| Compound | Space group | lab value | Theory | Volume per atom [Å^3/atom] |
|---|---|---|---|---|
| Th2Cu3K3S7 | Cmcm | Th2Cu3K3S7 (Pbcn): volume = 23.32 Å³/atom (273 K, diffraction) | LAK | 24 |
| C15 Ir2Gd | - | volume = 17.93 Å³/atom (diffraction) | vdW-DF2 | 20 |
| shandite Sn2Co3S2 | - | volume = 15.54 Å³/atom (diffraction) | BLYP | 17 |
| alpha-AlTi3C2 | - | - | HSE06 | 12 |